First-principles data

Calculations on MgMn5SSe5 (space group Cm) with N12 (remark: not the ground state) yield a net magnetic moment of 1.6 μB/atom.
Calculations on BiFeB2O6 (space group R-3) (in the YFeB2O6 lattice) with HISS yield a net magnetic moment of 0.5 μB/atom.
Calculations on Co2Pt2IrAl (space group P4mm) (in the Co2Pt2NiAl lattice) with optB86b-vdW yield a net magnetic moment of 0.5 μB/atom.
With r2SCAN+SOC, we obtain for Ca2ZrFeO6 (space group Fm-3m) (remark: doubtful: the run may have ended in a false, metastable or unconverged electronic or spin state) a net magnetic moment of 0.2 μB/atom.
Calculations on YCo2Ag (space group P4/mmm) with r2SCAN (remark: doubtful: it relaxed to a cell whose proportions differ from the given one's by over 8%) yield a net magnetic moment of 0.6 μB/atom.
With r2SCAN, we obtain for Ti4NbCo3 (space group P4/mmm) a net magnetic moment of 0.3 μB/atom.
Calculations on Ni5Cu (space group P4/mmm) with BLYP yield a net magnetic moment of 0.5 μB/atom.
Calculations on ZrNb2ReS8 (space group P3m1) with vdW-DF (remark: doubtful: a missing or small moment may come from starting with too little spin, or none) yield a net magnetic moment of 0.0 μB/atom.
Calculations on Mn2As (space group P4/nmm) with optB88-vdW+SOC yield a net magnetic moment of 1.9 μB/atom.
With r2SCAN, we obtain for MoMn2Al (space group Fm-3m) (biaxially strained by -4.5% in the (001) plane) (remark: doubtful) a net magnetic moment of 1.3 μB/atom.
In the lab, unstrained Mn3ZnC (perovskite, Pm-3m) shows a saturation moment per atom of 0.6 μB. Calculations on Mn3ZnC (space group Pm-3m) (biaxially strained by -1.2% in the (110) plane) with BLYP yield a net magnetic moment of 1.4 μB/atom.
With rev-vdW-DF2, we obtain for Zr2VCr (space group R-3m) a net magnetic moment of 0.3 μB/atom.
With r2SCAN-L, we obtain for Pd4NiAu (space group P4/mmm) (remark: doubtful) a net magnetic moment of 0.3 μB/atom.
Calculations on NaTbO2 (space group I41/amd) (biaxially strained by +0.5% in the (001) plane) with PBEsol+U yield a net magnetic moment of 1.5 μB/atom.
With r2SCAN, we obtain for Mn2AlB2 MAB phase (space group Cmmm) (biaxially strained by +2% in the (001) plane) a net magnetic moment of 0.2 μB/atom.
Calculations on FrFeF6 (space group R-3m) with HSE06 yield a net magnetic moment of 0.4 μB/atom.
Calculations on GdIr2Ga2 (space group I4/mmm) (+2% axial strain in the [001] direction) with MS-B86bl yield a net magnetic moment of 1.4 μB/atom.
Calculations on CoNi3Pd2 (space group P3m1) (in the CoNi3Cu2 lattice) with LAK yield a net magnetic moment of 0.8 μB/atom.
Calculations on Zr2MoS6 (space group C2/m) with r2SCAN yield a net magnetic moment of 0.2 μB/atom.
Calculations on MnRh2Al3 (space group P4/mmm) (biaxially strained by +2% in the (110) plane) with LDA yield a net magnetic moment of 0.4 μB/atom.
With HSE06, we obtain for Ti2PdCu (space group P4/mmm) (in the Sc2PdCu lattice) a net magnetic moment of 0.8 μB/atom.
With WC, we obtain for Mn4Pt4BiSb3 (space group P-43m) a net magnetic moment of 1.3 μB/atom.
Experimentally, unstrained MnCo2Ge (Fm-3m) has a saturation moment per atom of 1.28 μB. Calculations on MnCo2Ge (space group Fm-3m) (uniaxial [111] strain of +1.6%, laterally clamped) with r2SCAN yield a net magnetic moment of 1.3 μB/atom.
With HSE06, we obtain for NaMoGa2F6 (space group Fm-3m) a net magnetic moment of 0.3 μB/atom.
With HSE12s, we obtain for Mn3BiI3 (space group Pm) (on the lattice of Zn3BiI3) a net magnetic moment of 2.1 μB/atom.
Calculations on B19 TiAu (biaxially strained by +1.5% in the (001) plane) with HSE06 yield a net magnetic moment of 0.7 μB/atom.
Measurements on Co2FeSn (Fm-3m) find a saturation moment per atom of 1.295 μB (film, 5 K, magnetometry). With HSE06, we obtain for L21 Co2FeSn a net magnetic moment of 1.5 μB/atom.
With PBEsol+U, we obtain for MnSiO3 (space group R-3) (biaxially strained by +0.8% in the (0001) plane) a net magnetic moment of 0.0 μB/atom.
With MVS, we obtain for CsCl-type CoSi (biaxially strained by -1.5% in the (001) plane) a net magnetic moment of 0.4 μB/atom.
With LDA, we obtain for FeIr2Cd3 (space group P4/mmm) (on the lattice of FeIr2Al3) a net magnetic moment of 0.4 μB/atom.
With AM05, we obtain for Mn2Co3Ga (space group Cmmm) a net magnetic moment of 1.4 μB/atom.
With HISS, we obtain for MnTlAl2 (space group I4/mmm) (remark: not the ground state) a net magnetic moment of 1.0 μB/atom.